Computed values

Task: estimate the PET-OMAD-S+D3(BJ) (machine-learned potential) result for HfMoO$_5$ (Pm, No. 6) (uniaxially strained by +3% along [100]).
Answer: strain-induced change in total energy 4.914 meV atom⁻¹ and uniaxial stress (tension positive) 3.827 GPa

Q: What does r2SCAN give for Ni$_3$Ag$_3$Sn$_2$ (Pm, No. 6)?
A: The DOS within ~0.2 eV of E$_F$ is 0.682 states/eV per atom.

Task: estimate the PET-MAD-S 1.6 (machine-learned potential) result for a nanosheet of niobium disulphide.
Answer: average in-plane Young's modulus of the sheet 64.81 N/m

Task: estimate the PBEsol result for KMoS$_2$ (P$\bar{1}$, No. 2) (uniaxially strained by -1% along [100]).
Answer: distance from S to its farthest first-shell neighbor 2.604 Å and average transverse strain 0.234 %

Task: estimate the AM05 result for Li$_2$SnBr$_4$Cl$_2$ (I4/mmm, No. 139).
Answer: CBM effective mass 0.32 m0

Task: estimate the PBE+D3(BJ) result for WZrS$_4$ (P$\bar{6}$m2, No. 187).
Answer: unit cell dimension a 3.332 Å, lattice parameter c 12.07 Å, density ρ 5.771 g/cm^3, nearest-neighbor distance averaged over all atoms 2.485 Å, smallest first-neighbour distance of zirconium 2.523 Å and distance from Zr to its farthest first-shell neighbor 2.523 Å

Task: estimate the r2SCAN result for VSeO$_4$ (P2$_1$/c, No. 14) (collinear AFM, moments changing sign from one (010) plane to the next).
Answer: highest spin moment of any atom 0.698 μB and total energy referenced to the ferromagnetically initialised calculation 0.76 meV per V atom

Q: What does HSE06 give for ScCsRb2F6 (I4/m) (-1.2% biaxial strain in the (110) plane)?
A: The calculated minimum vertical band gap is 8.376 eV.

Q: What does PBE+D3(BJ) give for In$_3$GaSe$_4$ (Cm, No. 8) (uniaxially strained by +2.4% along [010])?
A: The unit cell dimension a is 16.49 Å, the b lattice parameter is 4.060 Å, the lattice parameter c is 6.839 Å, the density ρ is 5.341 g/cm^3, the nearest-neighbor distance averaged over all atoms is 2.592 Å and the smallest first-neighbour distance of selenium is 2.483 Å.

Q: What does HSE06@PBE give for In3GaAl2N6 (Cm) (-2.4% biaxial strain in the (001) plane)?
A: The calculated E$_g$ is 1.99 eV.

Q: What does MACE-MPA-0 (machine-learned potential) give for PbMgSSe (Pmm2, No. 25)?
A: The minimum optical phonon frequency ω$_{min}$ at the Γ point (imaginary modes negative) is 63.95 cm^-1.

Q: What does PET-OMat-S (machine-learned potential) give for tetragonal NbHfPb2O6 (P4/mmm)?
A: The average volume per atom is 14.1 Å^3/atom.

Q: What does rev-vdW-DF2 give for rock-salt lead(II) selenide (uniaxially strained by +3% along [110]) (remark: without LO-TO splitting)?
A: The highest phonon wavenumber at q = 0 (without LO–TO splitting) is 49 cm^-1.
Experiment gives unstrained PbSe (Fm-3m) a zone-centre TO phonon of 5.4 meV (far-infrared reflection).

Q: What does PBE give for Sn$_3$Si$_2$C$_3$ (P3m1, No. 156)?
A: The DOS within ~0.2 eV of E$_F$ is 0.190 states/eV per atom.

Task: estimate the PBEsol result for Y$_2$Ga$_3$Al$_3$N$_8$ (Pm, No. 6) (in the unit cell of In$_2$Ga$_3$Al$_3$N$_8$).
Answer: calculated E$_g$ 2.01 eV

Q: What does PET-OMAD-S (machine-learned potential) give for wadsleyite (magnesium orthosilicate) (uniaxially strained by +0.5% along [001])?
A: The average volume per atom is 9.7 Å^3/atom.
Experimentally, unstrained Mg2SiO4 (Imma) has a volume of 9.61 Å³/atom (diffraction).

Q: What does PBE give for BaSrIn2O5 (Cc) (+1% uniaxial strain along [100])?
A: The distance from In to its farthest first-shell neighbor is 2.379 Å and the average transverse strain is -0.334 %.

Q: What does PBEsol give for a nanosheet of HgGaSSe?
A: The DOS within ~0.2 eV of E$_F$ is 0.368 states/eV per atom.

Q: What does PBE give for IrAl$_5$Cu (P$\bar{6}$m2, No. 187) (+1.5% (0001) biaxial strain)?
A: The DOS within ~0.4 eV of E$_F$ is 0.404 states/eV per atom and the mean in-plane stress σ$_∥$ (positive = tensile) is 1.998 GPa.

Q: What does PBEsol give for Ba2ZrSnO6 (P4/mmm)?
A: The average volume per atom is 14.4 Å^3/atom.

Q: What does GFN1-xTB (tight binding) give for rhombohedral boron nitride?
A: The elastic stiffness constant C$_{33}$ is 10.36 GPa, the elastic stiffness constant C$_{44}$ is 0.55 GPa and the Poisson's ratio (Voigt–Reuss–Hill average) is 0.240.
When BN (cubic, F-43m) is measured, the Poisson's ratio is 0.15.

Task: estimate the GFN1-xTB (tight binding) result for VSi$_5$C$_6$ (P$\bar{4}$m2, No. 115) (uniaxially strained by +0.75% along [001]).
Answer: average volume per atom 11.2 Å^3/atom

Task: estimate the PBEsol result for a sheet of SnGeS4.
Answer: electron affinity χ 5.54 eV

Q: What does SevenNet-0 (machine-learned potential) give for HfWN2 (P4/mmm)?
A: The enthalpy of formation is -0.74 eV atom⁻¹.

Task: estimate the LDA result for In$_2$AlB$_3$N$_6$ (P3m1, No. 156).
Answer: enthalpy of formation -0.21 eV atom⁻¹

Task: estimate the PBEsol result for CdAl2SnO6 (P-6m2).
Answer: average volume per atom 12.3 Å^3/atom

Task: estimate the PBEsol result for monoclinic Al2GaInAs3Sb (P21).
Answer: average volume per atom 25.5 Å^3/atom

Task: estimate the PBEsol result for Sn$_2$GeSiO$_8$ (Pmmm, No. 47) (+4.5% shear deformation between [010] and [100]).
Answer: harmonic mean of the directional hole effective masses 1.638 m0, strain-induced change in total energy 8.668 meV atom⁻¹ and σ$_{shear}$ 5.892 GPa

Task: estimate the PBEsol result for RuWCN (P$\bar{6}$m2, No. 187) (P = 9 GPa).
Answer: calculated E$_g$ 0.00 eV

Task: estimate the PET-MAD-S 1.6 (machine-learned potential) result for SnSi$_2$ (I$\bar{4}$m2, No. 119) ((110)-plane biaxial strain: +1.6%, cell clamped out of plane).
Answer: minimum optical phonon frequency ω$_{min}$ at the Γ point (imaginary modes negative) 73.79 cm^-1

Task: estimate the PBEsol result for Na$_2$LiS$_3$ (Amm2, No. 38) (remark: without LO-TO splitting).
Answer: highest phonon wavenumber at q = 0 (without LO–TO splitting) 459 cm^-1

Task: estimate the vdW-DF-cx result for Mg5Zn3SSe7 (R3m).
Answer: enthalpy of formation -1.06 eV atom⁻¹